Computed values

| Formula | Space group | Case | Method | Remark | Average volume per atom [Å^3/atom] | measured |
|---|---|---|---|---|---|---|
| TaGeSb | P4/nmm, no. 129 | - | TM | - | 18.6 | - |
| Ca4Co | Pm-3m, no. 221 | - | PET-OMat-S (machine-learned potential) | - | 33.9 | - |
| V2WMoSi4 | Pmm2 | - | HSE06 hybrid DFT | doubtful: it relaxed to a cell whose proportions differ from the given one's by over 8% | 13.8 | - |
| wurtzite AlAs | P6_3mc, no. 186 | - | GAM | - | 24.0 | AlAs (F-43m): volume = 22.67 Å³/atom (diffraction) |
| Mo5W4 | P-3m1 | - | HISS | - | 15.5 | - |
| Li3Ta2BiO9 | P-3m1, no. 164 | - | r2SCAN meta-GGA | - | 12.7 | - |
| MgHfIrTl | F-43m | - | DFT (PBEsol) | - | 17.8 | - |
| PbAtI | Cm, no. 8 | - | r²SCAN+rVV10 | - | 43.5 | - |
| Ga3AlN2As2 | P3m1, no. 156 | - | HSE06 hybrid DFT | - | 16.4 | - |
| SnSiO4 | I-4, no. 82 | - | HSE06 hybrid DFT | - | 18.4 | - |
| Pb4Ge3Sn | Cm | - | DFT (PBEsol) | - | 29.9 | - |
| Mg3Rh2PdIn3 | P-62m | - | HISS | - | 17.5 | - |
| Mg3GeO | Pm-3m, no. 221 | - | DFT (PBEsol) | - | 14.9 | - |
| SnGe5 | P3m1, no. 156 | under 4.5 GPa | MS-B86bl | - | 23.5 | - |
| Pb2CdSnS4 | R3m, no. 160 | - | DFT (PBEsol) | - | 23.6 | - |
| Al2In2N2PAs | Pmm2, no. 25 | -1% isotropic strain within the (100) plane | HSE06 hybrid DFT | - | 17.5 | - |
| LiCuGa2Se4 | I-42m, no. 121 | - | r2SCAN meta-GGA | - | 22.3 | - |
| RbTaSCl4 | C2, no. 5 | - | HSE06+D3 | - | 29.9 | - |
| orthorhombic PdSi | - | -3.6% isotropic strain within the (100) plane | PET-OMat-S (machine-learned potential) | - | 14.6 | unstrained PdSi (Pnma): volume = 14.65 Å³/atom (diffraction) |
| AlInN2 | Pmn2_1, no. 31 | - | DFT-LDA | - | 12.4 | - |
| TaRh2 | Cmmm, no. 65 | - | r²SCAN-L | - | 15.2 | - |
| Ge3Sn4 | R3m, no. 160 | - | r2SCAN meta-GGA | - | 29.8 | - |
| HfZrTiN3 | C2, no. 5 | - | DFT (PBEsol) | - | 10.9 | - |
| Eu2NiPdZn2Al4 | Amm2, no. 38 | - | SevenNet-l3i5 (machine-learned potential) | - | 19.5 | - |
| CaZrN2 | R-3m, no. 166 | under 12 GPa | r2SCAN meta-GGA | - | 12.6 | - |
| Be2ZnCdTe4 | Pm | - | DFT (PBEsol) | - | 26.1 | - |
| Si3CO8 | C2, no. 5 | - | DFT (PBEsol) | - | 11.8 | - |
| In3Ga4P6As | R3m, no. 160 | - | DFT (PBEsol) | - | 22.7 | - |
| Mn2RhGe | P4/mmm, no. 123 | - | DFT (PBEsol) | - | 12.7 | - |
| Sr2ThCu2S5 | C2/m, no. 12 | - | HSE06 hybrid DFT | - | 22.6 | - |
| MoN | P6_3/mmc, no. 194 | -0.5% uniaxial strain parallel to [0001] | r²SCAN+D3(BJ) | - | 9.9 | unstrained MoN (P63mc): volume = 10.01 Å³/atom (diffraction) |
| 4H-Ag | P63/mmc | - | DFT-LDA | - | 16.1 | volume = 18.04 Å³/atom (diffraction) |